Formula	Symmetry	Case	Functional	Remark	Result	measured
RuH	Fm-3m	(110) surface, 7.0 Å film	HISS	doubtful: it includes the strain energy of another functional's geometry	E_surf 2.53 J/m^2	-
In7AsSb6	No. 160	neutral antimony-site vacancy (site 5 of 6), 42 atoms/cell	HISS	-	N(E) within ~0.4 eV of E_F 0.080 states/eV per atom	-
Hf3ZrCo4Ni4In4	P-43m	-	GGA-PBEsol	-	mean atomic volume 14.8 Å^3/atom	-
Pt3Yb	No. 221	-	HISS	-	N(E) within ~0.2 eV of E_F 1.143 states/eV per atom; mean Fermi speed 3.186 10⁵ m/s	-
CsTlTe	P3m1	Zn substituting for Tl, 1 in 9	r²SCAN	doubtful	net μ_spin per cell 0.499 μ_B; maximum local spin moment 0.044 μ_B	-
D019 Ir3Mo	-	indium-for-iridium substitution, substitution level 1/18	r²SCAN	-	lattice constant a 5.526 angstrom; lattice parameter c 4.421 angstrom; average nearest-neighbor distance at the 12-coordinate dopant site 2.791 angstrom; change in average atomic volume 1.578 %	-
RuPS	P21/c	(100) surface, 10.7 Å film	LDA	-	ionisation energy 5.38 eV	-
SnPd2	No. 189	-	GGA-PBEsol	-	N(E) within ~0.4 eV of E_F 0.295 states/eV per atom; VRH shear modulus G 45.01 GPa; E_VRH 123.2 GPa; elastic tensor component C11 238.7 GPa; elastic tensor component C12 145.9 GPa; elastic tensor component C13 130.6 GPa	-
GeS2	No. 43	-	optB88-vdW	doubtful: it includes the strain energy of another functional's geometry	ΔH_f -0.41 eV atom⁻¹	GeS2 (P21/c): formation enthalpy -125 kJ/mol (at 298 K, by fluorine bomb calorimetry)
Ca10N4SeS3	No. 1	-	vdW-DF2	doubtful: it includes the strain energy of another functional's geometry	E_mix (ref. Ca5N2Se2 and Ca5N2S2, both C2/m) 1.262 meV atom⁻¹	-
Cu2CaS2	No. 164	(11-20) surface plane, slab thickness = 3.8 Å	HSE06	-	calculated minimum direct energy gap 2.382 eV	-
Ga3Co4Ge	No. 123	(110) surface plane, slab thickness = 6.0 Å	HSE12	-	calculated band gap 0.00 eV	-
Ni2PtCo3Fe2	No. 65	-	EV93	-	calculated band gap 0.00 eV	-
Pd12Ca	No. 191	-	GGA-PBEsol	-	B_0 164 GPa	-
AlGa5As5Sb	No. 8	sulfur-for-antimony substitution, substitution level 1/4	HSE06	-	calculated width of the largest electronic gap close to E_F 1.198 eV; calculated gap between the highest occupied and lowest unoccupied levels 0.000 eV	-
CaMnF6	R-3	-	vdW-DF-cx	-	calculated width of the largest electronic gap close to E_F 2.298 eV; calculated gap between the highest occupied and lowest unoccupied levels 2.298 eV	-
GaInAsP	No. 1	-	HSE06	-	calculated band gap 1.36 eV	-
FeRbO6I	No. 149	(11-20) surface plane, slab thickness = 7.5 Å	r²SCAN+rVV10	doubtful: it includes the strain energy of another functional's geometry	E_surf 0.82 J/m^2	-
Bi2In3Sr2	No. 12	(100) surface plane, slab thickness = 11.2 Å	HSE06	-	calculated band gap 0.00 eV	-
Ge2STe	No. 11	(010) surface plane, slab thickness = 8.0 Å	r²SCAN	-	calculated band gap 0.76 eV	-
Zn4CdSe4Te	No. 44	-	Stillinger-Weber (force field)	without LO-TO splitting	top zone-centre optical mode 328 cm-1	-
HgScRbF6	No. 149	oxygen-for-fluorine substitution, x_O = 5.56%	LDA	-	net μ_spin per cell 1 μ_B; maximum local spin moment 0.863 μ_B	-
Bi2Pd6Sr3Sb	No. 164	neutral antimony-on-bismuth antisite, 36 atoms/cell	r²SCAN+D3(BJ)	-	N(E) within ~0.4 eV of E_F 0.323 states/eV per atom	-
MoBa2O4	No. 139	(001) surface plane, slab thickness = 20.2 Å	r²SCAN	-	⟨d_NN⟩ 2.234 angstrom; z_max − z_min of the slab's atomic positions 17.76 angstrom; min. internuclear distance 1.994 angstrom	-